Within HISS, the (001) surface of K₄InBr₅ [I4/m] (film 9.8 angstroms in thickness) is found to have a calculated minimum vertical band gap of 4.205 eV.

Within SevenNet-l3i5 (machine-learned potential), Br on the Se site in NaCl-type SnSe (1/16 substitution) (remark: doubtful) is found to have a ΔE_sub of -0.1 eV.

Ca₃Nb₃Ir₆AlZn₂ [F222] was studied in hybrid DFT (HSE06), where its calculated VBM–CBM gap equals 0.0 eV.

LiBaP [P63/mmc] was studied in MACE-MPA-0 (machine-learned potential), where its mean atomic volume equals 26 A^3/atom.

The (100) surface of RuIr₄ [I4/m] (film 12.1 angstroms in thickness) was studied in DFT (PBEsol), where its E_surf equals 3.8 J/m^2.

Within rVV10, Zr2TaGe2 [P4/mbm] (remark: doubtful: it includes the strain energy of another functional's geometry) is found to have a formation energy from the elements of -0.6 eV atom⁻¹.

Within hybrid DFT (HSE06), the (112̄0) surface of Ce₂O₂S [P3̄m1] (film 3.9 angstroms in thickness) (remark: doubtful) is found to have an electron affinity χ of 1.5 eV.

Within SevenNet-0 (machine-learned potential), Co₃ZnGa₂ [P4/mmm] is found to have a mean atomic volume of 12 A^3/atom.

Neutral antisite P on the Zn sublattice in BaZn₃P₃ [Pm3̄n] (supercell size: 28 atoms) was studied in hybrid DFT (HSE06), where its density of states within about 0.4 eV of the Fermi energy equals 0.087 states/eV per atom.

Se on the O site (site 1 of 2) in CdTlN₃O₆ [R3] (4.17% Se substitution) was studied in r2SCANh, where its calculated largest gap near EF equals 2.463 eV and its calculated highest occupied to lowest unoccupied eigenvalue gap equals 2.463 eV.

Within r2SCAN-L, La₂Sc₂Sb₂P [I4/mmm] is found to have a density of states within about 0.2 eV of the Fermi energy of 0.923 states/eV per atom.

Ag substituting for Mg in MgCd2HgS4 [I-42m] (1 in 4) was studied in PET-OMat-S+D3(BJ) (machine-learned potential), where its ΔE_sub equals 3.4 eV.

Within PET-OMat-S (machine-learned potential), Ag₂SiTe₃ [Imm2] is found to have a lowest zone-center optical phonon frequency (negative if imaginary) of 28.53 cm⁻¹.

O on the N site (site 4 of 7) in Sc₄Al₃N₇ [Cm] (1/21 substitution) was studied in DFT (PBEsol) (remark: doubtful), where its ΔE_sub equals -2.8 eV.

Within DD-r2SCANH, Se on the O site (site 3 of 3) in beta-Lu₂Si₂O₇ (1/28 substitution) is found to have a calculated largest gap near EF of 6.581 eV and a calculated highest occupied to lowest unoccupied eigenvalue gap of 6.581 eV. Measurements on undoped Lu2Si2O7 (C2/m) find an optical gap of 7.15 eV (10 K, exciton peak in synchrotron VUV luminescence excitation).

Within DFT (r2SCAN), Ba₂SrIrO₆ [C2/m] is found to have a formation energy from the elements of -2.3 eV atom⁻¹.